Simulation summary

| crystal | space group | case | method | remark | result | lab value |
|---|---|---|---|---|---|---|
| Mo1 S2 Te2 W1 | P3m1, No. 156 | - | LAK | doubtful: it includes the strain energy of another functional's geometry | energy relative to the composition-weighted average of WMoTe4 and WMoS4 in their P-6m2 forms 62.53 meV/atom | - |
| Hf1 S2 Ta1 Te2 | P2/m, No. 10 | atomically thin sheet, 1 ML | rev-vdW-DF2 | - | WF 4.74 eV | - |
| germanium disulfide | I-42d, No. 122 | neutral missing S atom, germanium-rich, 24 atoms/cell | PBE | - | ΔEf 0.83 eV | - |
| W2Si3Ge | Amm2 | - | MACE-MPA-0 (machine-learned potential) | without LO-TO splitting | ω_max(Γ) 389 cm-1 | - |
| 2H-gallium antimonide | - | (10-10) slab, 7.5 Å slab | HSE06 | - | electron affinity (EA) 3.78 eV | GaSb (zinc blende, F-43m): electron affinity = 4.06 eV |
| As3 Ga2 In2 P1 | R3m, No. 160 | - | HSE06 | - | theoretical width of the largest electronic gap close to EF 0.781 eV; theoretical electronic gap between occupied and empty levels 0.781 eV | - |
| lithium iodide | Fm-3m, No. 225 | (110) slab, 4.2 Å slab | HSE06@PBE | - | electron affinity (EA) 1.90 eV | LiI (Fm-3m): electron affinity = 1.4 eV |
| Cd1 Hg1 Se3 Zn1 | P3m1, No. 156 | - | PBEsol | - | lattice parameter a 4.197 Å; c-axis lattice parameter 10.38 Å; crystal density 6.449 g/cm3; mean distance to the closest neighbouring atom 2.543 Å; minimum nearest-neighbour distance 2.439 Å | - |
| In3 P2 Sb1 | Imm2, No. 44 | - | PBEsol | - | volume per atom 28.1 Å3/atom | - |
| YNbO4 | P21 | - | HSE06@PBE | - | theoretical band gap 4.82 eV | YNbO4 (C2/c): optical gap = 4.4 eV (luminescence excitation spectrum) |
| AlB2-type zirconium diboride | - | - | PBE | - | volume per atom 10.3 Å3/atom | volume = 10.18 Å³/atom (diffraction) |
| Al3 Co1 Cu1 | P3m1, No. 156 | (11-20) slab, 8.1 Å slab | PBEsol | - | average DOS within approximately ±0.2 eV of the Fermi level 0.476 states/eV per atom | - |
| BiTeCl | P63mc | - | LDA | - | average electron effective mass 0.17 m_e | BiTeCl (P63mc): electron mass = 0.2 m_e (doped, in the basal plane, Shubnikov-de Haas oscillations) |
| Bi1 Br6 In1 | - | neutral missing Bi atom in a sheet, +2.4% in-plane biaxial strain, 32-atom supercell | PBE+D3 | - | total spin moment ms of the cell 3 μ_B; maximum site-projected spin moment 0.504 μ_B | - |
| Ga2 N1 P1 | P3m1, No. 156 | - | r2SCAN+D4 | - | theoretical band gap 0.00 eV | - |
| graphite (C) | P63/mmc | sheet, 3 layers | r2SCAN | doubtful | WF 4.36 eV | C (graphene, P63/mmc): work function = 4.39 eV (monolayer, threshold X-PEEM) |
| Au1 In4 | Ccce, No. 68 | (110) slab, 8.6 Å slab | PBE | - | surface energy 0.45 J/m² | - |
| Mg1 O2 Zn1 | P-4m2, No. 115 | neutral missing O atom, 32-atom supercell | PBE0@PBE | - | theoretical width of the largest electronic gap close to EF 3.754 eV; theoretical electronic gap between occupied and empty levels 3.754 eV | Mg1 O2 Zn1 (alloy, P63mc): band gap = 4.5 eV (film) |
| Sc1 Th1 | P4/mmm, No. 123 | - | r2SCAN+rVV10 | doubtful: the cell and its end members may not have kept one structure | ΔH_mix from the Fm-3m end members Th and Sc -7.758 meV/atom | - |
| 1T-tin diselenide | - | substitutional Ge impurity at the Sn site, on 1 of 9 sublattice sites | PBE | - | theoretical electronic gap between occupied and empty levels 0.103 eV | - |
| Al1 Bi2 Ga1 O6 | R3, No. 146 | - | HSE06 | - | theoretical band gap 4.21 eV | - |
| As2 Ga6 P3 Sb1 | Pm, No. 6 | - | MACE-MPA-0 (machine-learned potential) | - | volume per atom 23.1 Å3/atom | - |
| C1 Si3 | R3m, No. 160 | (11-20) slab, 9.9 Å slab | PBEsol | - | average DOS within approximately ±0.2 eV of the Fermi level 0.306 states/eV per atom | - |
| iridium ditelluride | C2/m, No. 12 | (010) slab, 4.0 Å slab | PBE | - | WF 4.38 eV | IrTe2 (P-3m1): work function = 5.3 eV (single crystal, (001) face, 298 K, photoemission secondary-electron edge) |
| In1 N2 Sc1 | P4/mmm, No. 123 | - | r2SCAN | - | stiffness matrix element C33 316.1 GPa; stiffness matrix element C44 142.0 GPa; isotropic Poisson ratio (VRH) 0.237; speed of sound (longitudinal, polycrystalline) 7.533 km s⁻¹; isotropic aggregate VS 4.424 km s⁻¹; ΘD (elastic) 636.9 K | - |
| 3C-germanium carbide | - | neutral Li interstitial, carbon-rich, 32 atoms/cell | SevenNet-0 (machine-learned potential) | - | ΔEf 0.32 eV | - |
| anti-CdI2-type Ti2O | P-3m1 | (10-10) surface, 10.3 Å film | PET-OMat-S (machine-learned potential) | - | surface energy 2.14 J/m² | - |
| Cl1 Cu1 Te2 | - | atomically thin sheet | HSE06 | - | electron affinity (EA) 4.16 eV | - |
| Ge3 Si2 Sn1 | P3m1, No. 156 | - | SevenNet-l3i5 (machine-learned potential) | - | lowest Γ-point phonon frequency excluding acoustic modes (imaginary reported as negative) 53.31 cm-1 | - |
| Ir3Rh | I4/mmm | - | PET-MAD-S 1.6 (machine-learned potential) | - | volume per atom 14.1 Å3/atom | - |
| sodium lanthanum tungstate | C2, No. 5 | neutral missing O atom (site 1 of 2), pure-element reservoirs, 24-atom supercell | vdW-DF-cx | doubtful: it includes the strain energy of another functional's geometry | ΔEf 5.81 eV | - |
| Bi3AlO6 | R3 | Ge substituting for Bi (site 3 of 3), 1 in 9 | PBE | - | lattice parameter a 5.824 Å; c-axis lattice parameter 14.89 Å; average nearest-neighbor distance at the 6-coordinate dopant site 2.333 Å; per-atom volume change ΔV/V0 -0.281 % | - |